Compound & Symmetry & Method & Remark & Result & observed \\
\hline
Li$_2$CdSnS$_4$ & Pmn2$_1$ & r2SCAN+rVV10 & - & lattice thermal conductivity along a at 300 K by the Boltzmann equation in r2SCAN 7.47 W/(m K); lattice thermal conductivity along b at 300 K by the Boltzmann equation in r2SCAN 3.13 W/(m K); lattice thermal conductivity along c at 300 K by the Boltzmann equation in r2SCAN 5.33 W/(m K); free path beyond which half of the heat is carried at 300 K by the Boltzmann equation in r2SCAN 85.2 nm; mean lattice thermal conductivity with one isotope of each element at 300 K by the Boltzmann equation in r2SCAN 5.46 W/(m K); share of the heat-carrying phonons' scattering that is by four-phonon collisions at 300 K by the Boltzmann equation in r2SCAN 13.1 % & - \\
trirutile Cr$_2$WO$_6$ & - & r²SCAN & without scattering by spins & lattice thermal conductivity along a at 300 K by the Boltzmann equation in r2SCAN 23.54 W/(m K); lattice thermal conductivity along b at 300 K by the Boltzmann equation in r2SCAN 23.54 W/(m K); lattice thermal conductivity along c at 300 K by the Boltzmann equation in r2SCAN 24.44 W/(m K); mean lattice thermal conductivity with one isotope of each element at 300 K by the Boltzmann equation in r2SCAN 24.14 W/(m K); lattice thermal conductivity in its best direction at 300 K by the Boltzmann equation in r2SCAN 24.44 W/(m K) & - \\
ordered Mg$_{0.4}$Cd$_{0.6}$Te$_{0.2}$S$_{0.8}$ & I-4m2 & r²SCAN & - & lattice thermal conductivity along a at 300 K by the Boltzmann equation in r2SCAN 5.49 W/(m K); lattice thermal conductivity along b at 300 K by the Boltzmann equation in r2SCAN 5.49 W/(m K); lattice thermal conductivity along c at 300 K by the Boltzmann equation in r2SCAN 2.15 W/(m K); free path beyond which half of the heat is carried at 300 K by the Boltzmann equation in r2SCAN 38.0 nm; mean lattice thermal conductivity with one isotope of each element at 300 K by the Boltzmann equation in r2SCAN 4.49 W/(m K); share of the heat-carrying phonons' scattering that is by four-phonon collisions at 300 K by the Boltzmann equation in r2SCAN 19.0 % & - \\
Ba$_2$W$_3$O$_{10}$ & C2/m & r2SCAN+rVV10 & without scattering by electrons & lattice thermal conductivity along a at 300 K by the Boltzmann equation in r2SCAN 3.02 W/(m K); lattice thermal conductivity along b at 300 K by the Boltzmann equation in r2SCAN 2.70 W/(m K); lattice thermal conductivity along c at 300 K by the Boltzmann equation in r2SCAN 2.61 W/(m K); mean lattice thermal conductivity with one isotope of each element at 300 K by the Boltzmann equation in r2SCAN 2.77 W/(m K); lattice thermal conductivity in its best direction at 300 K by the Boltzmann equation in r2SCAN 3.03 W/(m K) & - \\
ordered Mg$_{0.5}$Cd$_{0.5}$Se & P-4m2 & r²SCAN & - & lattice thermal conductivity along a at 300 K by the Boltzmann equation in r2SCAN 8.04 W/(m K); lattice thermal conductivity along b at 300 K by the Boltzmann equation in r2SCAN 8.04 W/(m K); lattice thermal conductivity along c at 300 K by the Boltzmann equation in r2SCAN 6.70 W/(m K); free path beyond which half of the heat is carried at 300 K by the Boltzmann equation in r2SCAN 85.6 nm; mean lattice thermal conductivity with one isotope of each element at 300 K by the Boltzmann equation in r2SCAN 7.86 W/(m K); share of the heat-carrying phonons' scattering that is by four-phonon collisions in r2SCAN at 300 K 19.9 % & - \\
Ca$_3$Al$_3$N$_5$ & P-1 & r²SCAN & - & lattice thermal conductivity along a at 300 K by the Boltzmann equation in r2SCAN 6.11 W/(m K); lattice thermal conductivity along b at 300 K by the Boltzmann equation in r2SCAN 4.98 W/(m K); lattice thermal conductivity along c at 300 K by the Boltzmann equation in r2SCAN 5.56 W/(m K); free path beyond which half of the heat is carried at 300 K by the Boltzmann equation in r2SCAN 49.4 nm; mean lattice thermal conductivity with one isotope of each element at 300 K by the Boltzmann equation in r2SCAN 5.41 W/(m K); share of the heat-carrying phonons' scattering that is by four-phonon collisions at 300 K by the Boltzmann equation in r2SCAN 10.0 % & - \\
GdAlO3 perovskite & Pnma & r²SCAN & without scattering by spins & lattice thermal conductivity along a at 300 K by the Boltzmann equation in r2SCAN 8.64 W/(m K); lattice thermal conductivity along b at 300 K by the Boltzmann equation in r2SCAN 9.99 W/(m K); lattice thermal conductivity along c at 300 K by the Boltzmann equation in r2SCAN 11.08 W/(m K); mean lattice thermal conductivity with one isotope of each element at 300 K by the Boltzmann equation in r2SCAN 9.98 W/(m K); lattice thermal conductivity in its best direction at 300 K by the Boltzmann equation in r2SCAN 11.08 W/(m K) & - \\
AgZn2AlTe4 & I-42m & r²SCAN & - & lattice thermal conductivity along a at 300 K by the Boltzmann equation in r2SCAN 4.68 W/(m K); lattice thermal conductivity along b at 300 K by the Boltzmann equation in r2SCAN 4.68 W/(m K); lattice thermal conductivity along c at 300 K by the Boltzmann equation in r2SCAN 4.17 W/(m K); free path beyond which half of the heat is carried at 300 K by the Boltzmann equation in r2SCAN 150.3 nm; mean lattice thermal conductivity with one isotope of each element at 300 K by the Boltzmann equation in r2SCAN 4.56 W/(m K); share of the heat-carrying phonons' scattering that is by four-phonon collisions at 300 K by the Boltzmann equation in r2SCAN 20.1 % & - \\
RbLiZnO$_2$ & I-4m2 & r2SCAN+rVV10 & - & lattice thermal conductivity along a at 300 K by the Boltzmann equation in r2SCAN 5.72 W/(m K); lattice thermal conductivity along b at 300 K by the Boltzmann equation in r2SCAN 5.72 W/(m K); lattice thermal conductivity along c at 300 K by the Boltzmann equation in r2SCAN 1.90 W/(m K); free path beyond which half of the heat is carried at 300 K by the Boltzmann equation in r2SCAN 8.5 nm; mean lattice thermal conductivity with one isotope of each element at 300 K by the Boltzmann equation in r2SCAN 4.52 W/(m K); share of the heat-carrying phonons' scattering that is by four-phonon collisions at 300 K by the Boltzmann equation in r2SCAN 17.1 % & - \\
Cd$_2$ZnSe$_3$ & Imm2 & r2SCAN+rVV10 & - & lattice thermal conductivity along a at 300 K by the Boltzmann equation in r2SCAN 5.53 W/(m K); lattice thermal conductivity along b at 300 K by the Boltzmann equation in r2SCAN 4.71 W/(m K); lattice thermal conductivity along c at 300 K by the Boltzmann equation in r2SCAN 5.00 W/(m K); free path beyond which half of the heat is carried at 300 K by the Boltzmann equation in r2SCAN 129.9 nm; mean lattice thermal conductivity with one isotope of each element at 300 K by the Boltzmann equation in r2SCAN 5.16 W/(m K); share of the heat-carrying phonons' scattering that is by four-phonon collisions at 300 K by the Boltzmann equation in r2SCAN 24.6 % & Cd2ZnSe3 (alloy, P63mc): thermal conductivity = 2.449 W/(m K) (295 K, photopyroelectric diffusivity and effusivity) \\
epsilon-indium monoselenide & - & r2SCAN+rVV10 & - & lattice thermal conductivity along a at 300 K by the Boltzmann equation in r2SCAN 11.48 W/(m K); lattice thermal conductivity along b at 300 K by the Boltzmann equation in r2SCAN 11.48 W/(m K); lattice thermal conductivity along c at 300 K by the Boltzmann equation in r2SCAN 1.47 W/(m K); free path beyond which half of the heat is carried at 300 K by the Boltzmann equation in r2SCAN 85.7 nm; mean lattice thermal conductivity with one isotope of each element at 300 K by the Boltzmann equation in r2SCAN 8.30 W/(m K); share of the heat-carrying phonons' scattering that is by four-phonon collisions at 300 K by the Boltzmann equation in r2SCAN 15.0 % & InSe (γ, R3m): thermal conductivity = 8.5 W/(m K) (in the basal plane), thermal conductivity = 0.76 W/(m K) (along c) \\
ordered KTe$_{0.5}$Se$_{1.5}$ & P2$_1$/c & r2SCAN+rVV10 & - & lattice thermal conductivity along a at 300 K by the Boltzmann equation in r2SCAN 0.37 W/(m K); lattice thermal conductivity along b at 300 K by the Boltzmann equation in r2SCAN 0.83 W/(m K); lattice thermal conductivity along c at 300 K by the Boltzmann equation in r2SCAN 0.56 W/(m K); free path beyond which half of the heat is carried at 300 K by the Boltzmann equation in r2SCAN 4.4 nm; mean lattice thermal conductivity with one isotope of each element at 300 K by the Boltzmann equation in r2SCAN 0.59 W/(m K); share of the heat-carrying phonons' scattering that is by four-phonon collisions at 300 K by the Boltzmann equation in r2SCAN 17.0 % & - \\
ordered ZnTe$_{0.8}$S$_{0.2}$ & R3m & r²SCAN & - & lattice thermal conductivity along a at 300 K by the Boltzmann equation in r2SCAN 6.10 W/(m K); lattice thermal conductivity along b at 300 K by the Boltzmann equation in r2SCAN 6.10 W/(m K); lattice thermal conductivity along c at 300 K by the Boltzmann equation in r2SCAN 5.94 W/(m K); free path beyond which half of the heat is carried at 300 K by the Boltzmann equation in r2SCAN 137.5 nm; mean lattice thermal conductivity with one isotope of each element at 300 K by the Boltzmann equation in r2SCAN 6.15 W/(m K); share of the heat-carrying phonons' scattering that is by four-phonon collisions at 300 K by the Boltzmann equation in r2SCAN 17.0 % & - \\
ScGaO3 & Pnma & r²SCAN & - & lattice thermal conductivity along a at 300 K by the Boltzmann equation in r2SCAN 4.98 W/(m K); lattice thermal conductivity along b at 300 K by the Boltzmann equation in r2SCAN 5.41 W/(m K); lattice thermal conductivity along c at 300 K by the Boltzmann equation in r2SCAN 4.82 W/(m K); free path beyond which half of the heat is carried at 300 K by the Boltzmann equation in r2SCAN 18.3 nm; mean lattice thermal conductivity with one isotope of each element at 300 K by the Boltzmann equation in r2SCAN 5.09 W/(m K); share of the heat-carrying phonons' scattering that is by four-phonon collisions at 300 K by the Boltzmann equation in r2SCAN 10.6 % & - \\
La4PtSe3 & Cmmm & r2SCAN+rVV10 & without scattering by electrons; metallic, and in good metals electrons carry most of the heat; the lattice part leaves out scattering by electrons, so may be too high & lattice thermal conductivity along a at 300 K by the Boltzmann equation in r2SCAN 8.12 W/(m K); lattice thermal conductivity along b at 300 K by the Boltzmann equation in r2SCAN 7.89 W/(m K); lattice thermal conductivity along c at 300 K by the Boltzmann equation in r2SCAN 9.62 W/(m K); mean lattice thermal conductivity with one isotope of each element at 300 K by the Boltzmann equation in r2SCAN 8.68 W/(m K); lattice thermal conductivity in its best direction at 300 K by the Boltzmann equation in r2SCAN 9.62 W/(m K) & - \\
Li$_2$PdO$_2$ & Immm & r2SCAN+rVV10 & - & lattice thermal conductivity along a at 300 K by the Boltzmann equation in r2SCAN 40.34 W/(m K); lattice thermal conductivity along b at 300 K by the Boltzmann equation in r2SCAN 14.45 W/(m K); lattice thermal conductivity along c at 300 K by the Boltzmann equation in r2SCAN 17.67 W/(m K); free path beyond which half of the heat is carried at 300 K by the Boltzmann equation in r2SCAN 45.8 nm; mean lattice thermal conductivity with one isotope of each element at 300 K by the Boltzmann equation in r2SCAN 25.18 W/(m K); share of the heat-carrying phonons' scattering that is by four-phonon collisions at 300 K by the Boltzmann equation in r2SCAN 8.1 % & - \\